{"formula": "MnFe3", "sg": "P4/mmm, #123", "case": "neutral Fe vacancy defect (Vac_Fe) (next to 4 Fe and 4 Mn), 32-site supercell, μ_Fe at the Fe-rich limit", "xc": "PET-OMat-S (machine-learned potential)", "E_f [eV]": 1.96}
{"formula": "InAl2N3", "sg": "P3m1, #156", "case": "neutral In vacancy defect (Vac_In) (site 1 of 2), periodic cell with 36 atoms", "xc": "GGA-PBEsol", "mean outward relaxation of the nearest neighbours around the defect [angstrom]": 0.037, "maximum host-atom displacement [angstrom]": 0.075}
{"formula": "GaB3As3Sb", "sg": "Pmm2, #25", "xc": "GGA-PBEsol", "lattice constant a [angstrom]": 3.589, "lattice parameter b [angstrom]": 3.597, "unit-cell parameter c [angstrom]": 10.38}
{"formula": "CoCu3", "sg": "P4/mmm, #123", "case": "(110) surface plane, film 7.0 angstroms in thickness", "xc": "RPBE", "electronic DOS in a window of about ±0.2 eV centered on the Fermi energy [states/eV per atom]": 0.655, "degree of spin polarisation around E_F [%]": -57.92, "largest atomic spin magnetic moment [Bohr magnetons]": 1.799}
{"formula": "ScTaB4", "sg": "Pmmm, #47", "case": "neutral Ta vacancy defect (Vac_Ta), periodic cell with 24 atoms", "xc": "GGA-PBEsol", "electronic DOS in a window of about ±0.4 eV centered on the Fermi energy [states/eV per atom]": 0.200}
{"formula": "ScInAlN3", "sg": "Imm2, #44", "xc": "PET-OMat-S (machine-learned potential)", "V/N [Å³ per atom]": 11.1}
{"formula": "TlGaSeTe", "sg": "P-3m1, #164", "case": "two-dimensional structure, 3 layers thick", "xc": "LDA", "remark": "doubtful", "E_vac − E_F [eV]": 5.03}
{"formula": "Mo3Se2S4", "case": "neutral Se vacancy defect (Vac_Se) in a sheet, periodic cell with 36 atoms", "xc": "RPBE", "remark": "doubtful", "E_vac − E_VBM [eV]": 5.45}
{"formula": "Pt3CuAl4", "sg": "R3, #146", "case": "Si incorporated on the Al sublattice (Si_Al) (next to 1 Cu and 6 Pt), site fraction 1/16", "xc": "PET-MAD-S 1.6 (machine-learned potential)", "ΔE_sub [eV]": 1.20}
{"formula": "Co2PtNiAl4", "sg": "P4/mmm, #123", "xc": "GGA-PBEsol", "elastic stiffness c33 [GPa]": 230.2, "elastic stiffness c44 [GPa]": 121.5}
{"formula": "TiSe", "sg": "Pnma, #62", "case": "(001) surface plane, film 9.4 angstroms in thickness", "xc": "GGA-PBE", "E_vac − E_F [eV]": 3.94}
{"formula": "r-BN", "case": "two-dimensional structure, 4 layers thick", "xc": "LDA", "calculated band gap [eV]": 3.89, "measured": "BN (R3m): optical gap = 6.15 eV (film, 1 layer, 4 K, deep-UV reflectance contrast)"}